First-principles data

MgPo [F-43m, no. 216] by DFT-PBEsol (remark: without LO-TO splitting) => top optical phonon 220 cm⁻¹
AlCd2In3Se8 [R-3m, no. 166] by DFT-PBEsol => hole mass (harmonic mean over directions) 0.878 m_e, shear modulus (Hill average) 19.53 GPa, Young's modulus (Hill average) 52.99 GPa, elastic constant C11 97.90 GPa, elastic constant C12 48.43 GPa
Bi4Pb4Se5Te5 [Pm, no. 6] by DFT-r2SCAN => hole mass (harmonic mean over directions) 0.272 m_e
Mg2Zn3SeSTe3 [C2221] by DFT-PBEsol => mean electron mass 0.14 electron masses
As2CsMg3PZn [Pmm2, no. 25] by MACE-MPA-0+D3(BJ) (machine-learned potential) (remark: without LO-TO splitting) => top optical phonon 313 cm⁻¹
Cu2Nb [I4/mmm, no. 139], lattice parameters set to MoCu2 values by DFT-HSE06 => density of states within about 0.2 eV of the Fermi level 0.508 states/eV per atom, mean Fermi velocity 6.814 10⁵ m/s, shear modulus (Hill average) 45.60 GPa, Young's modulus (Hill average) 127.2 GPa, elastic constant C11 326.6 GPa, elastic constant C12 139.3 GPa
C4HfZr4 [I4/m, no. 87] by OFR2 (remark: doubtful: it includes the strain energy of another functional's geometry) => energy of formation -0.98 eV per atom
CsHgSe3Y [Cmcm, no. 63], uniaxial strain ε = -0.75% along [010] by DFT-PBEsol => calculated band gap 1.37 eV [expt.: unstrained CsHgSe3Y (Cmcm): band gap 2.54 eV (single crystal, (001) face, single-crystal optical absorption)]
C8CoFeMg6 [P-1, no. 2] by PET-OMat-S (machine-learned potential) => lowest optical phonon at the zone centre (negative if imaginary) -93.55 cm⁻¹
MgTe4Y2 [R-3m, no. 166], lattice parameters set to MgBi2Te4 values by GW (G0W0 from r²SCAN) => calculated smallest direct gap 2.847 eV
As2HfMn2 [I4/mmm, no. 139], biaxial ε∥ = -0.5%, (110) plane by MS1 => density of states within about 0.2 eV of the Fermi level 0.694 states/eV per atom
cation-ordered rock-salt Li3NbO4 by DFT-HSE06 => calculated smallest direct gap 5.653 eV, median energy of the optical transitions 10.53 eV
C7H5NTe5 [P-1, no. 2] by HSE06+D3(BJ) (remark: doubtful: the cells may differ in a second way, such as a distortion that only some of them made, so their differences needn't come from the stated change) => calculated smallest direct gap 0.692 eV, hole mass (harmonic mean over directions) 0.778 m_e
CMn2Si2Ta2 [I4/mmm, no. 139] by HSEsol (remark: doubtful) => volume 12.6 Å³ per atom
monoclinic benzene (C6H6), ε_biax = +3% in the (001) plane, all other strains zero by rVV10 => energy relative to the unstrained cell 0.971 meV/atom, mean in-plane stress, positive in tension 0.504 GPa
H6Rb3Rh [Fm-3m, no. 225] by DSH => calculated band gap 6.13 eV
Pt3Ta4 [P6/mmm, no. 191] by AM05 => density of states within about 0.2 eV of the Fermi level 0.601 states/eV per atom
Al6CuNi2Pt3 [Cmmm, no. 65] by AM05 (remark: doubtful: it includes the strain energy of another functional's geometry) => energy of formation -0.71 eV per atom
CdGeO3 [Pnma, no. 62], lattice parameters set to CdSnO3 values by DFT-HSE06 => calculated smallest direct gap 1.383 eV
AuPd3 [Cmmm, no. 65] by DFT-PBEsol => volume 15.1 Å³ per atom
Ag7Ir [Fm-3m, no. 225] by SevenNet-l3i5 (machine-learned potential) => longitudinal speed of sound in a polycrystal 3.721 km/s, transverse speed of sound in a polycrystal 1.664 km/s, elastic Debye temperature 214.5 K
Cd2HgSSe2 [Cm, no. 8] by PET-OMat-S+D3(BJ) (machine-learned potential) => lowest optical phonon at the zone centre (negative if imaginary) 25.26 cm⁻¹
Ge2S3H2 [R-3] by HSE06+D3 => calculated smallest direct gap 3.811 eV
Pt2GeSi [P4/nmm] by DFT-HSE06 => density of states within about 0.2 eV of the Fermi level 0.137 states/eV per atom